Computed values

HgZn7S6Te2 [P3m1], +2% biaxial strain in the (0001) plane by PBEsol (remark: without LO-TO splitting) -> maximum zone-center phonon frequency (no LO-TO splitting) 328 cm⁻¹
tricalcium dinitride (Ca<sub>3</sub>N<sub>2</sub>) [P-3m1], under biaxial strain of +1.2% in the (10-10) plane by r2SCAN (remark: without LO-TO splitting) -> maximum zone-center phonon frequency (no LO-TO splitting) 421 cm⁻¹
La<sub>4</sub>Cd<sub>3</sub>Ga [R-3m], constrained to the La<sub>4</sub>Zn<sub>3</sub>Ga lattice by PET-OMAD-S (machine-learned potential) (remark: without LO-TO splitting) -> maximum zone-center phonon frequency (no LO-TO splitting) 148 cm⁻¹
In<sub>2</sub>Al<sub>2</sub>P<sub>3</sub>As [P-4m2], under uniaxial strain of +1.5% in the [110] direction by PBEsol (remark: without LO-TO splitting) -> maximum zone-center phonon frequency (no LO-TO splitting) 408 cm⁻¹
Zr<sub>2</sub>FeZn [P4/mmm] by PET-OMat-S (machine-learned potential) (remark: without LO-TO splitting) -> maximum zone-center phonon frequency (no LO-TO splitting) 216 cm⁻¹
MnCo3 [Pm-3m] by HSE06 (remark: without LO-TO splitting) -> maximum zone-center phonon frequency (no LO-TO splitting) 300 cm⁻¹
wurtz-stannite ZnCu<sub>2</sub>SiS<sub>4</sub> by PBEsol (remark: without LO-TO splitting) -> maximum zone-center phonon frequency (no LO-TO splitting) 510 cm⁻¹
InAl<sub>5</sub>AsSb<sub>5</sub> [P3m1], under biaxial strain of -1.5% in the (11-20) plane by HSE06 (remark: without LO-TO splitting) -> maximum zone-center phonon frequency (no LO-TO splitting) 373 cm⁻¹
Cu<sub>2</sub>Al<sub>2</sub>SeS<sub>3</sub> [C2] by r2SCAN (remark: without LO-TO splitting) -> maximum zone-center phonon frequency (no LO-TO splitting) 437 cm⁻¹
Ag3VS3Se [R3m] by PBEsol (remark: without LO-TO splitting) -> maximum zone-center phonon frequency (no LO-TO splitting) 392 cm⁻¹
Sr<sub>3</sub>Cu<sub>2</sub>Mg<sub>2</sub>P<sub>4</sub> [P-3m1] by PBEsol (remark: without LO-TO splitting) -> maximum zone-center phonon frequency (no LO-TO splitting) 344 cm⁻¹
TiAlH6 [R-3], on the lattice of CrAlH6 by HSE06 (remark: doubtful: the run may have ended in a false, metastable or unconverged electronic or spin state; without LO-TO splitting) -> maximum zone-center phonon frequency (no LO-TO splitting) 1999 cm⁻¹
Mg<sub>2</sub>NH [R-3m] by LDA (remark: without LO-TO splitting) -> maximum zone-center phonon frequency (no LO-TO splitting) 837 cm⁻¹
K<sub>2</sub>CdCl<sub>2</sub>Br<sub>2</sub> [I4/mmm], constrained to the Rb<sub>2</sub>CdCl<sub>2</sub>Br<sub>2</sub> lattice by PBEsol (remark: without LO-TO splitting) -> maximum zone-center phonon frequency (no LO-TO splitting) 238 cm⁻¹
Mg<sub>2</sub>Cd<sub>3</sub>S<sub>3</sub>Se<sub>2</sub> [R3m], under biaxial strain of +1.5% in the (0001) plane by PBEsol (remark: without LO-TO splitting) -> maximum zone-center phonon frequency (no LO-TO splitting) 349 cm⁻¹
BSi<sub>2</sub>As [I-42d], external pressure of 3 GPa by LDA (remark: without LO-TO splitting) -> maximum zone-center phonon frequency (no LO-TO splitting) 778 cm⁻¹
ZnIn<sub>2</sub> [I4/mcm] by r2SCAN (remark: without LO-TO splitting) -> maximum zone-center phonon frequency (no LO-TO splitting) 155 cm⁻¹
Ba<sub>2</sub>Hg<sub>3</sub>Ga [Pmm2], constrained to the Ba<sub>2</sub>Ag<sub>3</sub>Ga lattice by PBEsol (remark: without LO-TO splitting) -> maximum zone-center phonon frequency (no LO-TO splitting) 182 cm⁻¹
MgGa<sub>2</sub>SnAs<sub>4</sub> [I-42m] by PET-MAD-S 1.6 (machine-learned potential) (remark: without LO-TO splitting) -> maximum zone-center phonon frequency (no LO-TO splitting) 323 cm⁻¹
Zn3CdSSe2Te [P1], +1.6% uniaxial strain along [001] by r2SCAN (remark: without LO-TO splitting) -> maximum zone-center phonon frequency (no LO-TO splitting) 284 cm⁻¹
In<sub>3</sub>GaNAs<sub>3</sub> [P3m1] by r2SCAN (remark: without LO-TO splitting) -> maximum zone-center phonon frequency (no LO-TO splitting) 500 cm⁻¹
lead(IV) oxide (PbO<sub>2</sub>) [I4/m], uniaxial [110] strain of -4.5%, laterally clamped by PBEsol (remark: without LO-TO splitting) -> maximum zone-center phonon frequency (no LO-TO splitting) 641 cm⁻¹; vs experiment: unstrained PbO2 (P42/mnm): highest zone-centre phonon = 653 cm⁻¹ (Raman)
GdPt<sub>5</sub>Al<sub>2</sub> [I4/mmm] by HSEsol (remark: without LO-TO splitting) -> maximum zone-center phonon frequency (no LO-TO splitting) 360 cm⁻¹
Pt<sub>2</sub>Al [Cmc2<sub>1</sub>] by r2SCAN (remark: without LO-TO splitting) -> maximum zone-center phonon frequency (no LO-TO splitting) 359 cm⁻¹